## Cs12Fe2Mo3O18 (Cm)
r²SCAN+U results
maximum local magnetic moment: 3.61 μB
net magnetization: 0.00 T
ferromagnetic stabilization energy relative to the lowest competing magnetic order: -80 meV per magnetic atom

## Bi2ZnSr (I4/mmm, no. 139)
r²SCAN+rVV10 results
B_0: 40 GPa

## CsAsO3 (Cmc21, no. 36)
DFT-r2SCAN results
calculated density: 3.89 g/cc
energy relative to competing phases: 7 meV/atom
cohesive energy per atom: 4.08 eV per atom

## Fe2O7C2 (P-1, no. 2)
DFT-PBE results
maximum local magnetic moment: 3.30 μB
net magnetization: 0.00 T
ferromagnetic stabilization energy relative to the lowest competing magnetic order: -362 meV per magnetic atom

## TlSn2SbO8 (Immm)
r²SCAN+rVV10 results
net magnetic moment μ: 0.00 μ_B/atom

## CoMnBaP2 (Cmme, no. 67)
DFT-r2SCAN results
remark: the magnetic order is undecided
net magnetic moment μ: 0.40 μ_B/atom

## RuMg7GdLi (P4/mmm, no. 123)
a learned potential, which relaxed it where DFT didn't results
average atomic volume at the MLIP-relaxed geometry: 21.40 A^3/atom
ML-potential formation energy at its own relaxed geometry: -0.047 eV per atom
MLIP E_hull (MLIP-relaxed structure): 29 meV/atom

## La2BNI2 (Cm, no. 8)
r²SCAN+rVV10 results
net magnetic moment μ: 0.00 μ_B/atom

## CaSnSiO5 (C2/c)
DFT-HSE06 results
calculated minimum vertical gap between the valence and conduction bands: 5.43 eV

## AgLuTe2 (P3m1, no. 156)
DFT-r2SCAN results
ion-clamped dielectric constant (r²SCAN): 8.74

## HgAl2Te4 (I-4)
an optimally tuned hybrid (PBE-based, with a spin-orbit correction) results
calculated lowest direct band gap minus fundamental band gap from the optimally tuned hybrid: 0.05 eV

## MoO2Cl2 (Fmm2)
DFT-PBE results
average volume per atom: 24.4 A^3/atom

## BiBa2O3I (P21/m, no. 11)
r²SCAN+rVV10 results
E_f: -2.26 eV per atom

## LaNi2B2C (I4/mmm)
DFT-PBE results
calculated density: 6.82 g/cc
energy relative to competing phases: -2 meV/atom
cohesive energy per atom: 6.12 eV per atom
density of states at the Fermi level: 0.39 per eV per atom

## PaLuSr2O6 (P21/c, no. 14)
DFT-r2SCAN results
E_f: -3.65 eV per atom

## Mn3Ca2Sr2O9 (Imm2, no. 44)
r²SCAN+U results
calculated density: 4.73 g/cc
energy relative to competing phases: 44 meV/atom

## α-Rb2Te
r²SCAN+rVV10 results
average volume per atom: 45.0 A^3/atom

## UAsSe (P4/nmm, no. 129)
DFT-r2SCAN results
average volume per atom: 23.1 A^3/atom
experiment: volume = 22.11 Å³/atom (diffraction)

## Cu2Te (P6/mmm, no. 191)
DFT-r2SCAN results
calculated density: 6.07 g/cc
energy relative to competing phases: 158 meV/atom
cohesive energy per atom: 3.27 eV per atom
density of states at the Fermi level: 0.33 per eV per atom
experiment: Cu2Te (hexagonal, P6/mmm): density = 7.27 g/cm³; Cu2Te (phase not stated): cohesive energy = 3.18 eV per atom (heats of formation)

## Cd4Mn2Sb2Te3 (P3m1, no. 156)
r²SCAN+rVV10 results
average volume per atom: 31.2 A^3/atom

## YbCsCl3 (Pm-3m, no. 221)
r²SCAN+rVV10 results
modulus of rigidity (G): 18 GPa
elastic modulus (E): 45 GPa

## CrTa2B6 (P6/mmm, no. 191)
DFT-r2SCAN results
average volume per atom: 8.8 A^3/atom

## cubic antiperovskite SnBa3O
r²SCAN+rVV10 results
calculated density: 5.65 g/cc
energy relative to competing phases: -69 meV/atom
cohesive energy per atom: 4.27 eV per atom
density of states at the Fermi level: 0.02 per eV per atom

## PbTl3RbS3 (P21/m, no. 11)
r²SCAN+rVV10 results
net magnetic moment μ: 0.00 μ_B/atom